Computed values

According to optB88-vdW, intermetallic Sc3TiRh2 in P4mm, no. 99 has a volume of 18.3 Å³ per atom.

According to MACE-MPA-0 (machine-learned potential), ordered K0.5Rb1.5PdH2 in Amm2, no. 38 (-2.4% uniaxial strain along [010]) has an energy relative to the unstrained cell of 1.440 meV/atom and a uniaxial stress, positive in tension of -0.871 GPa.

According to HSE06 hybrid DFT, ordered LaGe0.5Si0.5 in Amm2, no. 38 (remark: doubtful: it includes the strain energy of another functional's geometry) has a formation energy of -0.88 eV per atom.

At the HSE06+BSE level, C3BrN in P2_1/m, no. 11 shows a binding energy of the lowest direct exciton of 2.443 eV.

At the mBEEF level, La3GaO in Pm-3m shows a density of states within about 0.2 eV of the Fermi level of 0.615 states/eV per atom.

According to HSE06 hybrid DFT, rhombohedral β-CuCNS has a calculated smallest direct gap of 3.784 eV. Measurements on CuCNS (rhombohedral beta-CuCNS, R3m) find a smallest direct gap of 3.84 eV (film, UV-vis absorption).

According to HSE06 hybrid DFT, intermetallic Ni4AgIn in Cmmm, no. 65 (remark: without LO-TO splitting) has a highest zone-center phonon frequency of 222 cm⁻¹.

According to r2SCAN meta-GGA, intermetallic Y2Rh3Zn in R-3m, no. 166 has a formation energy of -0.78 eV per atom.